- yttrium hafnium nitride (YHf2N2) (R-3m): r2SCAN phonon-limited resistivity at 300 K along the most conductive direction (r2SCAN) 37.74 μΩ cm, r2SCAN electrical resistivity anisotropy ratio (max/min) 1.07, electrical resistivity due to phonon scattering at 77 K, calculated with Ziman's formula and the r2SCAN functional 4.88 μΩ cm, r2SCAN phonon-limited TCR at 300 K 0.405 % per K, Drude relaxation time at 300 K (r2SCAN) 12.0 fs, Drude plasma frequency calculated with r2SCAN 3.26 eV
- potassium niobium telluride (KNbTe2) (P6_3/mmc): r2SCAN+rVV10 V/N 27.9 Å3/atom
- intermetallic LuIn3 (Pm-3m): r2SCAN V/N 23.7 Å3/atom [lab value: volume 23.59 Å³/atom (diffraction)]
- calcium magnesium molybdenum sulfide (CaMgMo6S8) (P1): r2SCAN+rVV10 formation enthalpy -1.09 eV per atom
- KPbBiTeO6 (R3): r2SCAN calculated density 6.96 g/cm^3, energy above the convex hull of competing phases 46 meV per atom, energy of cohesion 3.86 eV per atom
- Ba2O5Ti (P2_12_12_1): r2SCAN calculated density 5.26 g/cm^3, energy above the convex hull of competing phases 49 meV per atom, energy of cohesion 5.73 eV per atom
- copper scandium gallium oxide (CuScGaO4) (P2/m): r2SCAN bulk modulus K 183 GPa
- strontium copper silicide (SrCu2Si2) (I4/mmm): r2SCAN V/N 17.2 Å3/atom [lab value: volume 17.64 Å³/atom (diffraction)]
- platinum tin silicide (Pt4SnSi3) (P2_1), (10-1) surface plane: r2SCAN surface energy per unit area 1.03 J/m2
- Cs2Ca2BiSb (P4mm): r2SCAN+rVV10 formation enthalpy -0.98 eV per atom
- Ag2O6TeTi (R3): r2SCAN calculated density 6.15 g/cm^3, energy above the convex hull of competing phases -3 meV per atom, energy of cohesion 4.45 eV per atom
- CsNa2Ge3S6 (P-1): HSEsol calculated minimum direct band gap 2.76 eV, calculated band gap in the presence of spin-orbit coupling 2.76 eV, calculated density 2.91 g/cm^3, energy above the convex hull of competing phases 34 meV per atom